According to DFT-r2SCAN, ScHf5 (space group P-62m) (remark: without LO-TO splitting) has a top optical phonon of 214 cm⁻¹.
According to HSE06+BSE, ordered K0.5Li0.5F (space group R-3m) has a binding energy of the lowest direct exciton of 2.488 eV, an energy of the lowest bright exciton of 4.920 eV and a refractive index at 589 nm with excitons of 1.405.
At the PET-MAD-S 1.6 (machine-learned potential) level, La2Ag3AuSi4 (space group C222) shows a lowest optical phonon at the zone centre (negative if imaginary) of 67.35 cm⁻¹.
According to DFT-PBEsol, Tl2SiSe3 (space group P-1) (-1.6% biaxial strain in the (001) plane) has a lowest optical phonon at the zone centre (negative if imaginary) of 24.90 cm⁻¹.
At the DFT-HSE06 level, WIrTiAl (space group F-43m) shows a calculated band gap of 0.00 eV.
According to HSE12s, AgPd (space group P4/mmm) (3 + 3 superlattice) has a density of states within about 0.4 eV of the Fermi level of 0.560 states/eV per atom.
At the PBEsol+D3 level, ordered MgS0.5Te0.5 (space group R3m) shows a calculated smallest direct gap of 1.498 eV.
In experiments on AuZn3 (Pm-3n), the formation enthalpy is -93.8 kJ/mol, or -0.243 eV/atom (298 K). According to r2SCAN+SOC, AuZn3 (space group P63/mmc) has an energy of formation of -0.17 eV per atom.
According to DFT-PBEsol, SrSeF6 (space group C2/m) (remark: doubtful) has a mean electron mass of 1.29 electron masses.
At the TPSS level, TiCrSi4C6 (space group Pmm2) shows a net moment of 0.15 μB per atom.
At the DFT-PBEsol level, YGaF6 (space group Fm-3m) (remark: doubtful) shows a hole mass (harmonic mean over directions) of 3.785 m_e.
At the revM11 level, Al2BPAs2 (space group P3m1) (at 12 GPa) shows a calculated band gap of 5.39 eV.
At the HISS level, Zn4SeS2Te (space group I-4) (-1% biaxial strain in the (100) plane) shows a calculated band gap of 3.00 eV.
According to DFT-PBEsol, GaAlBAs3 (space group Imm2) has a longitudinal speed of sound in a polycrystal of 5.738 km/s, a transverse speed of sound in a polycrystal of 3.326 km/s and an elastic Debye temperature of 408.6 K.
According to MACE-MPA-0 (machine-learned potential), LaNiIn2Si (space group Imm2) has a volume of 21.7 Å³ per atom.
At the DFT-PBEsol level, NaAlSe2 (space group C2) (-1.2% uniaxial strain along [010]) shows a static permittivity of 4.8.
According to DFT-HSE06, CsNaCdO2 (space group C2/m) (remark: doubtful) has a hole mass (harmonic mean over directions) of 2.515 m_e.
According to SOGGA11-X, Rb3AuI4 (space group Cmmm) has a calculated band gap of 4.80 eV.
According to DFT-HSE06, Ruddlesden-Popper barium orthostannate (space group I4/mmm) has a calculated smallest direct gap of 4.724 eV.
According to GW (G0W0 from r2SCAN), YAgZrS4 (space group Imma) has a calculated smallest direct gap of 1.524 eV.
According to DFT (LDA), WRu3Si4 (space group R3) has a volume of 13.1 Å³ per atom.
At the MACE-MPA-0 (machine-learned potential) level, Hf6C2O (space group P-31m) shows a volume of 15.9 Å³ per atom.
In experiments on unstrained Fe3Al (Fm-3m), the band gap is 0 eV (metallic, no gap). According to PBEsol+DMFT, Fe3Al (space group Fm-3m) (+1.2% biaxial strain in the (111) plane) has a calculated band gap of 0.00 eV.
At the DFT-PBEsol level, RbLiPtF6 (space group P312) (remark: without LO-TO splitting) shows a top optical phonon of 582 cm⁻¹.
According to DFT-r2SCAN, Na2Ba2BiSb (space group P-4m2) (remark: doubtful) has a hole mass (harmonic mean over directions) of 1.102 m_e.
According to vdW-DF-cx, InBSb2 (space group P-4m2) has a calculated band gap of 0.00 eV.
In the lab, WS2 (P63/mmc) shows a volume of 17.68 Å³/atom (diffraction). According to r2SCAN+D3(BJ), 2H-tungsten disulphide (space group P63/mmc) has a volume of 18.0 Å³ per atom.
According to DFT (LDA), LaLuSe2F2 (space group Amm2) has a calculated band gap of 2.36 eV.
At the DFT-PBEsol level, MgInBr2Cl (space group P4/mmm) (+3% uniaxial strain along [110]) shows an energy relative to the unstrained cell of 2.661 meV/atom and a uniaxial stress, positive in tension of 1.078 GPa.
At the RPA@r2SCAN level, HfRhP (space group F-43m) shows an energy of formation of -1.00 eV per atom.
According to DFT-PBEsol, LaNiAl4Ge2 (space group R-3m) (-1% biaxial strain in the (0001) plane) has a volume of 18.9 Å³ per atom.
According to PET-OMAD-S (machine-learned potential), CdHg3ZnSe5 (space group Imm2) (at 8 GPa) has a volume of 24.3 Å³ per atom.